Formula; Symmetry; Case; Functional; Remark; Result; observed
ordered WSi0.5Ge1.5; Amm2; -; HSE06; -; bulk elastic modulus 210 GPa; -
TaS2; R-3m; -; rVV10; -; "ρ_calc 6.668 g/cm3; average nearest-neighbour interatomic distance 2.498 Å; length of lattice vector a 3.404 Å; unit cell dimension c 18.24 Å; mean Ta-site bond distance (CN = 6) 2.498 Å"; TaS2 (hexagonal, P63/mmc): density 6.86 g/cm³
Mg2Cd3S4Se; Imm2; -; r2SCAN; -; "lowest zone-center optical phonon frequency (negative if imaginary) 41.17 cm-1; direction-averaged optical dielectric constant 4.833; long-wavelength refractive index n_∞ averaged over polarisation directions 2.199"; -
VAu4; I4/mmm; +3% isotropic strain within the (001) plane; rSCAN; -; DOS near E_F (about ±0.2 eV) 0.633 states/eV per atom; -
Mg3ZnSi2O8; Cm; -; SevenNet-0+D3(BJ) (machine-learned potential); -; atomic volume 8.7 Å³ per atom; -
RuIn3; P42/mnm; -; PBEsol; -; "lowest zone-center optical phonon frequency (negative if imaginary) 47.90 cm-1; average lattice thermal conductivity at room temperature 4.075 W/m-K; κ_L perpendicular to c at room temperature 4.373 W/m-K; κ_L along the c axis at room temperature 3.480 W/m-K; direction-averaged lattice contribution to the thermal conductivity at room temperature with every element isotopically pure 4.089 W/m-K"; thermal conductivity 5.5 W/(m K) (300 K, less the electrons' part, lattice part), thermal conductivity 2 W/(m K) (polycrystal, 290 K, steady state)
MnFe2; Cmcm; -1.2% isotropic strain within the (100) plane; r2SCAN; without LO-TO splitting; ω_max(Γ) 332 cm-1; -
Pb3GeO8; R-3; -; r2SCAN; doubtful: the gap is so narrow that the bands may be crossed or inverted; calculated E_g 0.03 eV; -
KScTi2O6; Imm2; -; SevenNet-0 (machine-learned potential); -; atomic volume 11.4 Å³ per atom; -
B19 MoPt; -; uniaxial [001] strain of +1%, laterally clamped; LDA (VWN); -; "DOS near E_F (about ±0.2 eV) 0.747 states/eV per atom; average band velocity magnitude at E_F 3.678 10⁵ m/s"; -
Sn3SeS2; C2/m; -; PET-MAD-S 1.6 (machine-learned potential); -; atomic volume 25.6 Å³ per atom; -
K2LiSb; F-43m; -; PBEsol; -; "lowest zone-center optical phonon frequency (negative if imaginary) 89.42 cm-1; n_e − n_o 0.000"; -
Rb4AuI2Cl; P2/m; -; MACE-MPA-0+D3(BJ) (machine-learned potential); -; lowest zone-center optical phonon frequency (negative if imaginary) 23.07 cm-1; -
TiCoAl5; P4/mmm; -; PBEsol; -; "lowest zone-center optical phonon frequency (negative if imaginary) 194.2 cm-1; phonon contribution to the basal-plane electrical resistivity at room temperature 10.68 uOhm cm; c-axis electron-phonon resistivity at room temperature 15.50 uOhm cm; electron-phonon coupling constant λ 0.220; electron MFP at room temperature 12.87 nm"; -
YSi2; P6/mmm; under uniaxial strain of +1.2% in the [1-100] direction; HISS; -; atomic volume 18.7 Å³ per atom; unstrained YSi2 (P6/mmm): volume 17.71 Å³/atom (diffraction)
InGa2BP4; R3m; -; r2SCAN; -; "length of lattice vector a 3.781 Å; unit cell dimension c 37.61 Å; ρ_calc 4.161 g/cm3; average nearest-neighbour interatomic distance 2.243 Å"; -